First-principles data

Crystal & Space group & System & Functional & Result & experiment \\
\hline
molybdomenite (PbSeO$_{3}$) & - & - & hybrid DFT (HSE06) & computed bandgap 4.01 eV & band gap 3.17 eV \\
orthorhombic CsRbPt$_{3}$Se$_{4}$ & Fmm2, no. 42 & temperature: 300 & Boltzmann equation in PET-MAD, on a structure that the potential relaxed and DFT didn't & MLIP-BTE ⟨κ$_{lat}$⟩ at 300 K 1.00 W m⁻¹ K⁻¹; BTE-calculated κ$_{latt}$ in the direction of easiest heat flow at 300 K (ML interatomic potential) 1.53 W m⁻¹ K⁻¹; lattice thermal conductivity along the least conductive direction at 300 K (BTE, machine-learned potential) 0.21 W m⁻¹ K⁻¹; MLIP-based Boltzmann-transport lattice thermal conductivity anisotropy (highest/lowest direction) at 300 K 7.41; mean lattice contribution to the thermal conductivity at 300 K with all elements monoisotopic (Boltzmann equation, machine-learnt potential) 1.00 W m⁻¹ K⁻¹; average phonon linewidth-to-frequency ratio at 300 K from the Boltzmann transport equation with a machine-learned interatomic potential 2.8 % & - \\
rhombohedral K$_{2}$Sn$_{2}$O$_{3}$ & - & - & r2SCAN, averaged at 300 K & avg. m$_{h}$* 0.25 mₑ & - \\
rhombohedral MgGaBr$_{3}$ & R-3, no. 148 & - & vdW-DF3-opt2 & atomic volume 29.4 Å^3/atom & - \\
InSBr & R3m & - & DFT (r2SCAN) & m$_{h}$* along the heaviest direction 3.19 mₑ; splitting between the top two valence bands at the VBM 0.33 eV; minimum interband spacing to the next-higher band over near-edge electron states 2.79 eV; smallest energy separation to the next band among states near the valence band maximum 0.00 eV; average in-plane hole effective mass (r2SCAN) 3.19 mₑ & - \\
orthorhombic AlI$_{3}$ & Imm2, no. 44 & - & r2SCAN+rVV10 & atomic volume 40.0 Å^3/atom & AlI3 (P21/c): volume 41.17 Å³/atom (diffraction) \\
Nb$_2$O$_8$ScTb & P2 & - & DFT (PBEsol) & ρ 6.18 g cm⁻³ & - \\
cubic Mg$_{3}$SbN & Pm-3m, no. 221 & - & DFT (r2SCAN) & enthalpy of formation -0.75 eV per atom & - \\
ZnAl2SiP4 & P2221 & - & r2SCAN+rVV10 & computed minimum vertical gap between the valence and conduction bands 1.55 eV & - \\
orthorhombic BaTiO$_{3}$ & C222$_{1}$, no. 20 & - & DFT (r2SCAN) & E$_{hull}$ (compound itself excluded from the hull) 30 meV atom⁻¹ & - \\
PbS & C2/m & - & DFT (r2SCAN) & ρ 6.98 g cm⁻³; E$_{hull}$ (compound itself excluded from the hull) 29 meV atom⁻¹; cohesive energy of the solid 3.52 eV per atom & PbS (Fm-3m): cohesive energy 570 kJ/mol (heats of formation); PbS (galena, Fm-3m): density 7.6 g/cm³ \\
Hg2GeO4 & Fddd & - & hybrid DFT (HSE06) & computed minimum vertical gap between the valence and conduction bands 2.55 eV & - \\
rhombohedral Ra$_{2}$SbI & R-3m, no. 166 & - & G0W0 with spin-orbit coupling & computed bandgap 1.98 eV & - \\
double perovskite Ba$_{2}$LuTaO$_{6}$ & - & - & hybrid DFT (HSE06) & computed bandgap 5.07 eV & - \\
cubic Ru$_{2}$BeAl & Fm-3m, no. 225 & - & DFT (PBEsol) & logarithmically averaged phonon energy ħω_log 8.9 meV; London penetration depth λ$_{L}$ in the clean limit 33 nm; ξ$_{0}$ (clean limit) 44 nm; Fermi-surface variation of the superconducting energy gap Δ 40 %; λ⟨ω²⟩ 286 meV² & - \\
rhombohedral CsSbTe$_{2}$ & R-3m, no. 166 & - & DFT (PBE) & ρ 5.22 g cm⁻³; E$_{hull}$ (compound itself excluded from the hull) 15 meV atom⁻¹; cohesive energy of the solid 2.59 eV per atom & - \\